First-principles data

HSE06 hybrid DFT gives the Ca_Rb defect in alpha-rubidium azide (space group I4/mcm, #140) (on 1 of 8 sublattice sites) a computed maximum gap around the Fermi energy of 4.933 eV and a computed HOMO-LUMO energy gap ΔE_HL of 0.000 eV.
TM predicts that a neutral Sb-on-S antisite (6-fold site) in Bi2Sb4S2Te7 (space group P3m1) (45-atom cell) has a computed maximum gap around the Fermi energy of 0.279 eV and a computed HOMO-LUMO energy gap ΔE_HL of 0.000 eV.
HSE06+D3(BJ) gives Ta substituting for Ni in O1-NiO2 (space group P-3m1) (1 in 9) (remark: doubtful: the run may have ended in a false, metastable or unconverged electronic or spin state) a computed maximum gap around the Fermi energy of 2.311 eV.
HSE06 hybrid DFT gives the As_O defect (site 1 of 5) in BaMgTe2O7 (space group Ama2, #40) (on 1 of 28 sublattice sites) a computed maximum gap around the Fermi energy of 1.811 eV, a computed HOMO-LUMO energy gap ΔE_HL of 1.811 eV, a M_tot per cell of 1 Bohr magnetons and a max. atomic spin moment m_s of 0.492 Bohr magnetons.
DD-r2SCANH gives Pb substituting for In (site 1 of 2) in ZnIn2MnO6 (space group R3) (1 in 8) (remark: doubtful) a computed maximum gap around the Fermi energy of 1.404 eV.
r2SCAN meta-GGA predicts that the Cl_O defect in GaPOS3 (space group P1, #1) (16.7% Cl-doped) (remark: doubtful) has a computed maximum gap around the Fermi energy of 1.293 eV.
HSE06 hybrid DFT gives Sb substituting for Lu in M-fergusonite LuNbO4 (1 in 4) a computed maximum gap around the Fermi energy of 3.450 eV and a computed HOMO-LUMO energy gap ΔE_HL of 3.450 eV.
HSE06 hybrid DFT gives a neutral Cu interstitial in TiV2MoO10 (space group P4) (28-atom cell) (remark: doubtful) a computed maximum gap around the Fermi energy of 1.058 eV.
HSE06 hybrid DFT predicts that the Y_Sc defect in scandium iridium oxide Sc3IrO6 (space group R-3, #148) (on 1 of 12 sublattice sites) has a computed maximum gap around the Fermi energy of 3.853 eV and a computed HOMO-LUMO energy gap ΔE_HL of 3.853 eV.
HSE06 hybrid DFT predicts that InGa2Al3As6 (space group Pmm2) has a computed maximum gap around the Fermi energy of 1.533 eV and a computed HOMO-LUMO energy gap ΔE_HL of 1.533 eV.
DD-r2SCANH predicts that Mg6SnO8 (space group Fm-3m) has a computed maximum gap around the Fermi energy of 7.508 eV and a computed HOMO-LUMO energy gap ΔE_HL of 7.508 eV.
r2SCAN-L gives ordered CuGaS0.5Te1.5 (space group C2, #5) a computed maximum gap around the Fermi energy of 0.627 eV and a computed HOMO-LUMO energy gap ΔE_HL of 0.627 eV.
DD-RSH-CAM gives Cl substituting for O in Ba2UNiO6 (space group Fm-3m) (1 in 18) (remark: doubtful) a computed maximum gap around the Fermi energy of 3.720 eV.
DD-r2SCANH gives CaLa2HfO6 (space group P21/c) a computed maximum gap around the Fermi energy of 7.368 eV and a computed HOMO-LUMO energy gap ΔE_HL of 7.368 eV.
HISS gives the copper rhodium fluoride CuRhF6 (space group P-31c, #163) a computed maximum gap around the Fermi energy of 1.774 eV, a computed HOMO-LUMO energy gap ΔE_HL of 1.774 eV and a max. atomic spin moment m_s of 1.282 Bohr magnetons.
HISS predicts that the Sn_Bi defect in a sheet of nickel bismuth fluoride NiBi2F8 (on 1 of 6 sublattice sites) (remark: not the ground state; doubtful) has a computed maximum gap around the Fermi energy of 2.506 eV.
HSE06 hybrid DFT predicts that C substituting for As (site 6 of 6) in Ga4PAs3 (space group Cm) (1 in 12) has a computed maximum gap around the Fermi energy of 1.350 eV and a computed HOMO-LUMO energy gap ΔE_HL of 0.000 eV. Measurements on Ga4PAs3 (alloy, F-43m) find a band gap of 1.72 eV (film, photoluminescence).
DD-r2SCANH predicts that discandium trisulfide (space group C2/c, #15) has a computed maximum gap around the Fermi energy of 2.179 eV and a computed HOMO-LUMO energy gap ΔE_HL of 2.179 eV. Measurements on Sc2S3 (Fddd) find a band gap of 2.8 eV.
evGW0@r2SCAN predicts that S substituting for Se in antifluorite Na2Se (space group Fm-3m) (1 in 8) has a computed maximum gap around the Fermi energy of 4.074 eV and a computed HOMO-LUMO energy gap ΔE_HL of 4.074 eV.
DD-RSH-CAM predicts that Se substituting for Br in Rb3ScBr6 (space group R-3) (1 in 18) (remark: doubtful) has a computed maximum gap around the Fermi energy of 3.714 eV.
DD-RSH-CAM predicts that the Al_Se defect in AgSe2NbO7 (space group Cmcm, #63) (on 1 of 8 sublattice sites) (remark: doubtful) has a computed maximum gap around the Fermi energy of 2.764 eV. In experiments on undoped AgSe2NbO7 (Cmcm), the band gap is 3.12 eV (powder, 295 K, diffuse reflectance).
HSE06 hybrid DFT gives the Sc_Sr defect in strontium selenate (space group P2_1/c, #14) (on 1 of 4 sublattice sites) a computed maximum gap around the Fermi energy of 2.310 eV, a computed HOMO-LUMO energy gap ΔE_HL of 2.310 eV, a M_tot per cell of 1 Bohr magnetons and a max. atomic spin moment m_s of 0.359 Bohr magnetons.
B1WC gives post-perovskite MgGeO3 (space group Cmcm) a computed maximum gap around the Fermi energy of 4.447 eV and a computed HOMO-LUMO energy gap ΔE_HL of 4.447 eV. In the lab, MgGeO3 (Pbca) shows an optical gap of 5.68 eV (polycrystal, 295 K, diffuse reflectance).
HSE06 hybrid DFT predicts that the In_Sr defect (5-fold site) in strontium tin oxide Sr3Sn2O7 (space group Cmcm, #63) (on 1 of 6 sublattice sites) has a computed maximum gap around the Fermi energy of 2.481 eV and a computed HOMO-LUMO energy gap ΔE_HL of 0.000 eV.